{"compound": "monoclinic ordered GaP0.5As0.5", "space_group": "#6", "method": "DFT (PBEsol)", "lowest optical-branch frequency at the BZ center (negative for an imaginary mode) [1/cm]": 57.92}
{"compound": "monoclinic ordered CsAl0.5Ga0.5S2", "space_group": "#5", "system": "+2.4% biaxial strain in the (001) plane", "method": "GW (G0W0 from PBEsol)", "theoretical minimum direct band gap [eV]": 4.889}
{"compound": "GeSb2Se2Te2", "system": "nanosheet, -1.5% uniaxial strain along a shortest lattice vector", "method": "HSE06@PBE", "theoretical E_gap [eV]": 0.87}
{"compound": "hexagonal caesium bromide (CsBr)", "space_group": "#194", "method": "r2SCAN+D3(BJ)", "enthalpy of formation [eV atom⁻¹]": -2.10, "observed": "CsBr (CsCl type, Pm-3m): formation enthalpy -406 kJ/mol"}
{"compound": "TiFeI6", "space_group": "R3", "method": "rVV10", "theoretical density [g/cm3]": 5.169, "average nearest-neighbor distance [angstrom]": 2.791, "lattice constant a [angstrom]": 6.996, "Fe-site bond length averaged over the 6 nearest neighbours [angstrom]": 2.822}
{"compound": "epsilon-iron monosilicide", "method": "DFT-LDA", "remark": "without LO-TO splitting", "highest optical phonon frequency at Γ [1/cm]": 487, "observed": "highest zone-centre phonon 454 cm⁻¹ (cubic B20, single crystal, 4 K, far-infrared reflectivity)"}
{"compound": "NaSi2", "space_group": "P4132", "method": "DFT (r2SCAN)", "theoretical E_gap [eV]": 0.00}
{"compound": "rhombohedral magnesium silicon diphosphide (MgSiP2)", "space_group": "#166", "method": "DFT (PBEsol)", "average DOS within approximately ±0.2 eV of the Fermi level [states/eV per atom]": 0.371, "mean Fermi speed [10⁵ m/s]": 5.819}